Task: estimate the r2SCAN, with HSE06's ε∞ result for monoclinic SrLaMgRuO₆ (No. 4).
Answer: low-frequency dielectric constant 20.6

Task: estimate the Boltzmann equation in r2SCAN, with Hg's mass set to 65.4 result for CuHg2AlTe4 (I-42m) (temperature: 300, grain: 20, mass of: Hg, mass: 65.4).
Answer: orientationally averaged lattice thermal conductivity κ_lat with boundary scattering in 20 nm grains and the mass of one element changed (r²SCAN-BTE, T = 300 K) 0.90 W/m-K

Task: estimate the r2SCAN+U result for α-MnMoO₄ (No. 12).
Answer: max. atomic moment 4.16 μ_B, saturation magnetisation μ_0M_s 0.00 T and energetic preference for ferromagnetism over the lowest-lying alternative ordering -4 meV per magnetic atom

Task: estimate the r2SCAN result for the (0001) surface of rhombohedral In₃SnO₆ (No. 148).
Answer: work function 4.02 eV

Q: What does r2SCAN give for hexagonal CsErO₂ (No. 194) (remark: 4f moments left out)?
A: The magnetic moment is 0.00 μB per atom.

Q: What does DD-RSH-CAM with spin-orbit coupling give for kesterite Cu₂BeSnSe₄?
A: The calculated DD-RSH-CAM E_g(min. direct) − E_g(fundamental) is 0.00 eV.

Task: estimate the r2SCAN+U+rVV10 result for Co10Ge3O16 (R-3m).
Answer: shear modulus 80 GPa and Young's modulus 210 GPa

Q: What does r2SCAN give for monoclinic NaMnTiTe₄ (No. 6)?
A: The formation energy per atom is -0.75 eV atom⁻¹.

Task: estimate the HSEsol result for monoclinic Zn₃PBr₃ (No. 6).
Answer: low-frequency dielectric constant 7.9

Q: What does HSEsol give for CdAlSbTe (Cc)?
A: The electronic contribution to the dielectric constant is 8.83, the lowest optical phonon frequency ω_opt(Γ) is 42 cm⁻¹ and the highest phonon frequency at Γ with the non-analytical term correction is 349 cm⁻¹.

Task: estimate the r2SCAN+rVV10 result for tetradymite-type Bi₂Te₂Se (No. 166) (temperature: 300).
Answer: max. principal κ_L (300 K, BTE, r2SCAN) 2.56 W/m-K, Tr(κ_L)/3 of the isotopically pure material at 300 K (BTE, r2SCAN functional) 1.95 W/m-K, 4-phonon to total scattering rate ratio for heat-carrying modes (phonon BTE, r2SCAN, 300 K) 8.4 %, phonon mean free path at 50% cumulative lattice thermal conductivity at 300 K (BTE, r2SCAN) 42.9 nm, r2SCAN-BTE κ_l ∥ a at 300 K 2.56 W/m-K and lattice thermal conductivity along the b axis at 300 K (BTE, r2SCAN) 2.56 W/m-K
Experimentally, it has a thermal conductivity of 1.35 W/(m K) (in the basal plane, 300 K, less the electrons' part, lattice part).

Q: What does r2SCAN+D4 give for Y2GeBr2 (R-3m)?
A: The formation energy per atom is -1.70 eV atom⁻¹.

Q: What does the Bethe-Salpeter equation for an X-ray absorption spectrum (on r2SCAN's bands) give for tetragonal Ba₂HfS₄ (No. 139) (element: S, site: S2) (remark: at one of S's 2 sites)?
A: The BSE-calculated cross-section σ at the first peak of the sulfur K-edge NEXAFS spectrum is 0.21 Mb.

Q: What does r2SCAN+U, with HSE06's ε∞ give for orthorhombic CuCrO₄ (No. 63)?
A: The highest phonon frequency at Γ with the non-analytical term correction is 1055 cm⁻¹ and the Δn(0) is 0.591.

Q: What does HSE06 give for rhombohedral TbAgO₂ (No. 166)?
A: The a-axis lattice thermal conductivity at 300 K (BTE, HSE06) is 15.10 W/m-K, the κ_ph,b (300 K, HSE06 BTE) is 15.10 W/m-K, the lattice thermal conductivity along the c axis at 300 K (BTE, HSE06) is 22.12 W/m-K, the Λ_50 at 300 K (phonon BTE, HSE06) is 131.6 nm, the isotropic average of κ_l at 300 K in the absence of isotopic disorder (HSE06 Boltzmann transport calculation) is 17.58 W/m-K and the 4-phonon scattering normalised by total scattering for heat-transporting modes at 300 K (phonon Boltzmann equation, HSE06 hybrid DFT) is 18.4 %.

Task: estimate the HSE06 with independent particles result for monoclinic Ag₂In₂TeSe₃ (No. 5).
Answer: electronic dielectric constant ε_∞ (HSE06, IPA) 7.10 and optical absorption coefficient at 248 nm (HSE06 bands) 62.36 per μm

Q: What does Meep, on r2SCAN give for tetragonal CsPb₃Bi (No. 107)?
A: The contrast for dense lines and spaces on the mask is 95.2 % and the mask's best-focus shift between two pitches is 20.1 nm.

Task: estimate the r2SCAN result for the (100) surface of monoclinic Pr₂CuSi (No. 11).
Answer: surface energy γ 0.69 J m-2

Q: What does r2SCAN, without spin-orbit coupling, over all directions give for orthorhombic HfSnO₄ (No. 65)?
A: The effective mass of electrons is 0.37 mₑ.

Task: estimate the r2SCAN result for the (211) surface of tetragonal Sm₂Cu₂Cd (No. 127).
Answer: surface energy γ 1.08 J m-2

Task: estimate the r2SCAN+rVV10, averaged at 300 K result for orthorhombic PbLu₂S₄ (No. 62).
Answer: avg. m_h* 1.22 mₑ

Task: estimate the r2SCAN result for the (110) surface of L12 Cu₃Al (No. 221).
Answer: surface energy γ 1.73 J m-2

Q: What does r2SCAN give for the (311̄) surface of monoclinic Nb₂NiSi₂ (No. 12) (ISPIN = 1)?
A: The work function is 4.49 eV.

Q: What does AMSET without the carriers' screening of phonons (r2SCAN's bands fitted to HSE06's, with spin-orbit coupling) give for cubic Cu₃VTe₄ (No. 215)?
A: The fraction of hole scattering due to polar phonons in the pure crystal at 600 K is 91 %, the AMSET p-type PF_best/PF_worst at 600 K and the optimal doping for the best axis is 1.0, the AMSET best-axis power factor S²σ at optimal hole doping at 600 K is 36.4 μW/(cm K²), the p-type conductivity at p = 10¹⁹ cm⁻³ and 600 K (AMSET) is 129 S/cm and the hole mobility at p = 10¹⁹ cm⁻³ and 600 K (AMSET) is 81 cm2/V·s.